At the GGA-PBEsol level, tetragonal YPt2Ge2 (yttrium platinum germanide) (No. 129) (external pressure of 3 GPa) shows a mean atomic volume of 18 Å^3/atom.
At the GGA-PBEsol level, orthorhombic intermetallic YSc3Pd8Cu4 (No. 71) (-1.5% strain applied along the [001] axis) shows an electronic DOS in a window of about ±0.4 eV centered on the Fermi energy of 0.334 states/eV per atom, a strain energy Es of 1.856 meV/atom and a uniaxial stress (tension positive) of -2.459 GPa.
According to HSE06 hybrid DFT, monoclinic ScAg3As2O8 (No. 12) ((100) plane strained biaxially by +0.8%) has a calculated smallest direct gap of 2.888 eV, a strain energy Es of 0.507 meV/atom and an avg. in-plane stress (+ = tension) of 0.958 GPa.
At the HSE06 hybrid DFT level, monoclinic intermetallic Ca2Ag2AlSn3 (No. 8) (external pressure of 0.5 GPa) shows a calculated Eg of 0.0 eV.
At the optB86b-vdW level, trigonal MoNbSeTe3 (No. 156) (keeping the MoVSeTe3 lattice) shows an electronic DOS in a window of about ±0.4 eV centered on the Fermi energy of 0.562 states/eV per atom, a spin polarization near the Fermi level of -2.04 % and a maximum atom-resolved spin moment of 0.212 Bohr magnetons.
At the OFR2 level, tetragonal intermetallic Mg2PdAl (No. 123) shows a calculated Eg of 0.0 eV.
At the GGA-PBEsol level, rhombohedral LaYSbBi (No. 160) (-1% strain applied along the [11-20] axis) shows an electronic DOS in a window of about ±0.2 eV centered on the Fermi energy of 0.165 states/eV per atom, an avg. Fermi velocity vF of 6.088 10⁵ m/s, a strain energy Es of 0.580 meV/atom and a uniaxial stress (tension positive) of -0.598 GPa.
At the HSE06 hybrid DFT level, spinel CdIn2O4 (Fd-3m) (at 8 GPa) shows a mean atomic volume of 13 Å^3/atom. Experimentally, CdIn2O4 (Fd-3m) at ambient pressure has a volume of 13.75 Å³/atom (diffraction).
According to HSE06 hybrid DFT, trigonal intermetallic NiAgCu2In2 (No. 156) (remark: without LO-TO splitting) has a highest phonon wavenumber at q = 0 (without LO–TO splitting) of 182 1/cm.
At the DFT-LDA level, Ti3TaCo4Al4 (Pmm2) shows an electronic DOS in a window of about ±0.4 eV centered on the Fermi energy of 1.021 states/eV per atom.
According to vdW-DF3-opt2, NbNiSi3 (Cmmm) has an electronic DOS in a window of about ±0.2 eV centered on the Fermi energy of 0.506 states/eV per atom.
According to r2SCAN meta-GGA, hexagonal RbVBr3 (rubidium vanadium bromide) (No. 194) (ε = +1.5% along [1-100], all other strain components zero) has a maximum atom-resolved spin moment of 2.660 Bohr magnetons, a strain energy Es of 0.565 meV/atom and a uniaxial stress (tension positive) of 0.427 GPa. In the lab, unstrained RbVBr3 (P63/mmc) shows an ordered moment of 1.53 μB (for V, neutron diffraction).
At the HSE06 hybrid DFT level, tetragonal intermetallic MgCo4In3 (No. 123) shows a lowest zone-centre optic mode frequency (negative when imaginary) of 119.5 1/cm.
According to QSGW, monoclinic Ga6PAs5 (No. 5) (+3% strain applied along the [100] axis) has a calculated Eg of 1.7 eV.
According to r²SCAN+rVV10, C4H11NO2S (Pmn21) has an electron effective mass of 1.00 m₀.
According to RS-DDH, C22H12S4 (P-1) (at 2 GPa) has a calculated Eg of 2.6 eV.
At the rev-vdW-DF2 level, rhombohedral indium(II) selenide (-1% strain applied along the [1-100] axis) (remark: doubtful: the gap is so narrow that the bands may be inverted) shows a harmonic mean of the directional hole effective masses of 0.074 m₀. In experiments on unstrained InSe (3-layer polytype, R3m), the hole mass is 0.73 m_e (in the basal plane, photoluminescence of acceptor levels).
According to MACE-MPA-0 (machine-learned potential), monoclinic Nb2V2Cr6CoNi (No. 10) has a lowest zone-centre optic mode frequency (negative when imaginary) of 81.16 1/cm.
At the r²SCAN-L level, PdCu2Al3 (P4/mmm) (+1.6% biaxial strain in the (001) plane) shows a mean atomic volume of 14 Å^3/atom.
At the MN15 level, orthorhombic InGa3AsBi3 (No. 38) (remark: doubtful: the k-mesh, or the interpolation on it, may be too coarse) shows a calculated smallest direct gap of 0.915 eV.
At the DFT-LDA level, hexagonal intermetallic GaAlBi2 (No. 186) (remark: doubtful: it includes the strain energy of another functional's geometry) shows an E_f of 0.2 eV per atom.
According to r2SCAN meta-GGA, trigonal intermetallic SrCd5Bi4 (No. 164) (ε = +1% along [11-20], all other strain components zero) has an electronic DOS in a window of about ±0.2 eV centered on the Fermi energy of 0.236 states/eV per atom, a strain energy Es of 0.358 meV/atom and a uniaxial stress (tension positive) of 0.572 GPa.
According to HSE06 hybrid DFT, trigonal Be4CdSe5 (beryllium cadmium selenide) (No. 156) has a mean atomic volume of 19 Å^3/atom.
At the r²SCAN+D3(BJ) level, monoclinic RnF3 (No. 14) shows a mean distance between the Rn site and its first-shell neighbors of 2.059 Å.
At the HSE06 hybrid DFT level, cubic intermetallic Cr7Sn (No. 200) shows an E_f of 1.2 eV per atom.
At the GGA-PBEsol level, Fe3Co2 (P-3m1) shows a mass density of 7.743 g/cm3, a mean nearest-neighbour distance of 2.323 Å, a unit cell dimension a of 3.858 Å, a c lattice constant of 4.749 Å and an average Co-site bond length (11 nearest neighbors) of 2.462 Å.
At the PET-OMat-S (machine-learned potential) level, Ti3Mo2Cu (P4/mmm) shows a C11 of 200.3 GPa, a C12 of 132.3 GPa, a C13 of 103.8 GPa, a C33 of 209.8 GPa and a C44 of -0.13 GPa.
At the TASK level, orthorhombic C8O4Se2 (No. 29) (keeping the C8O4S2 lattice) shows an electron effective mass of 3.10 m₀.
At the GGA-PBEsol level, monoclinic intermetallic Ti6NbAl5 (No. 10) shows an E_f of -0.3 eV per atom.
At the r²SCAN+D3(BJ) level, rhombohedral Bi4Te3 (bismuth telluride) (No. 166) shows a mean atomic volume of 35 Å^3/atom.
At the GGA-PBEsol level, orthorhombic intermetallic RhPt2AlGa (No. 65) ((100) plane strained biaxially by -1.2%) shows an electronic DOS in a window of about ±0.2 eV centered on the Fermi energy of 0.252 states/eV per atom, a strain energy Es of 3.853 meV/atom and an avg. in-plane stress (+ = tension) of -3.274 GPa.
At the r²SCAN+D3(BJ) level, monoclinic C4H9NO4Se (No. 7) (external pressure of 3 GPa) shows an electron effective mass of 1.96 m₀.